DFT results

trigonal ordered Sn0.125Si0.875 in P3m1, no. 156, biaxial ε_∥ = +1%, (0001) plane
functional: GGA-PBEsol
density of states within about 0.2 eV of the Fermi level: 0.095 states/eV per atom
energy relative to the unstrained cell: 2.683 meV/atom
mean in-plane stress, positive in tension: 1.933 GPa

trigonal HfCrN2 in P3m1, no. 156, keeping the HfWN2 lattice
functional: GGA-PBEsol
density of states within about 0.2 eV of the Fermi level: 0.720 states/eV per atom
mean Fermi velocity: 2.534 10⁵ m/s
spin polarisation near the Fermi level: -32.62 %
largest spin moment on one atom: 1.915 μB

rhombohedral PtRu3 in R-3m, no. 166
functional: GGA-PBEsol
density of states within about 0.2 eV of the Fermi level: 1.000 states/eV per atom
mean Fermi velocity: 5.166 10⁵ m/s

cubic ordered Mg0.75Cd0.25 in Pm-3m, no. 221, keeping the Mg3Tm lattice
functional: PBE+U
density of states within about 0.2 eV of the Fermi level: 0.524 states/eV per atom
mean Fermi velocity: 10.60 10⁵ m/s
shear modulus (Hill average): 7.02 GPa
Young's modulus (Hill average): 18.09 GPa
elastic constant C11: 24.03 GPa
elastic constant C12: 9.30 GPa

rhombohedral Ni2H in R-3m, no. 166, +1% strain applied along the [0001] axis
functional: LAK
density of states within about 0.2 eV of the Fermi level: 1.175 states/eV per atom
mean Fermi velocity: 2.371 10⁵ m/s
spin polarisation near the Fermi level: -76.26 %
largest spin moment on one atom: 0.589 μB

trigonal rhodium aluminide (RhAl) in P3m1, no. 156
functional: GGA-PBE
density of states within about 0.2 eV of the Fermi level: 0.701 states/eV per atom
mean Fermi velocity: 4.633 10⁵ m/s

trigonal ordered Ge0.5Sn0.5HfC in P3m1, no. 156
functional: LAK
density of states within about 0.2 eV of the Fermi level: 0.256 states/eV per atom

SnGe7 in Cm, +2.25% shear strain between [010] and [100]
functional: TPSS
density of states within about 0.2 eV of the Fermi level: 0.037 states/eV per atom
energy relative to the unstrained cell: 1.310 meV/atom
shear stress: 0.737 GPa

orthorhombic MnFe3Co2Ni2 in Fmmm, no. 69, +2% equibiaxial strain in (001), other strain components zero
functional: LDA
density of states within about 0.2 eV of the Fermi level: 1.150 states/eV per atom
spin polarisation near the Fermi level: -66.50 %
largest spin moment on one atom: 3.116 μB

rock salt vanadium mononitride
functional: GGA-PBE
density of states within about 0.2 eV of the Fermi level: 0.851 states/eV per atom
shear modulus (Hill average): 163.3 GPa
Young's modulus (Hill average): 418.1 GPa
elastic constant C11: 616.0 GPa
elastic constant C12: 167.7 GPa
elastic constant C44: 131.8 GPa
observed: shear modulus 159 GPa (isotropic average), Young's modulus 380 GPa (cubic, 298 K); VN (Fm-3m): C12 135 GPa (film, line-focus acoustic microscopy), C44 133 GPa (film, line-focus acoustic microscopy); VN (cubic, Fm-3m): C11 530 GPa (epitaxial single-crystal film on MgO(001), 1.2 um thick, SAW velocity directional variation)

tetragonal Ag2InSbO5 in P4mm, no. 99
functional: r²SCAN
density of states within about 0.2 eV of the Fermi level: 0.483 states/eV per atom

hexagonal TaMoS2Te2 in P-6m2, no. 187
functional: r2SCAN+rVV10
density of states within about 0.2 eV of the Fermi level: 0.575 states/eV per atom

rhombohedral NiAgAl2 in R3m, no. 160
functional: r²SCAN
density of states within about 0.2 eV of the Fermi level: 0.449 states/eV per atom
mean Fermi velocity: 5.620 10⁵ m/s

trigonal TaWS2Se2 in P3m1, no. 156, pressure: 6 GPa
functional: r²SCAN
density of states within about 0.2 eV of the Fermi level: 0.414 states/eV per atom

trigonal InBPAs in P3m1, no. 156
functional: GGA-PBE
density of states within about 0.2 eV of the Fermi level: 0.066 states/eV per atom

tetragonal ordered Mg0.5Hg0.25Zn0.25O in P4mm, no. 99
functional: r²SCAN
remark: doubtful
density of states within about 0.2 eV of the Fermi level: 0.023 states/eV per atom